We ran r²SCAN on Mg13Mn(110) surface in #12 (14.2 Å film) (remark: not the ground state; doubtful) and found that its spin polarization around the Fermi energy is -7.15 %.
When TaCo2 in #227 is calculated with PET-OMat-S (machine-learned potential), the average volume per atom is 12.6 A^3/atom. Measurements on it find a volume of 12.59 Å³/atom (diffraction).
When the point defect V_O× (site 4 of 4) in CsBa2Nb3O10 in #123 (32-atom cell) is calculated with r²SCAN, the average outward movement of the atoms coordinating the defect site is 0.056 Å and the maximum change in position of a host atom is 0.190 Å.
When ScAgTe2(001) surface in #113 (4.6 Å film) is calculated with PET-OMat-S+D3(BJ) (machine-learned potential), the surface energy σ is 0.39 J/m2.
We ran GGA-PBEsol on the point defect F_O (2-fold site) in Ba5Cr5O14 in #164 (1 in 14) (remark: not the ground state) and found that its M_tot per cell is 11 μB and its maximum site-projected spin moment is 2.079 μB.
We ran HSEsol on an ultrathin sheet of MgI2 (magnesium diiodide) in #156 (2 layers) and found that its calculated smallest direct gap is 4.862 eV and its hole effective mass m_h* harmonically averaged over directions is 0.656 m_e.
We ran r2SCAN+rVV10 on the (100) surface of FePt3Ga in C2/c (4.4 Å film) and found that its near-Fermi-level density of states (DOS, window half-width ≈ 0.2 eV) is 0.491 states/eV per atom, its spin polarization around the Fermi energy is -23.88 % and its maximum site-projected spin moment is 3.549 μB.
We ran HSE on Co substituting for Rh in Ir3Rh2 in I4/mmm (1 in 10) (remark: doubtful) and found that its M_tot per cell is 3.487 μB.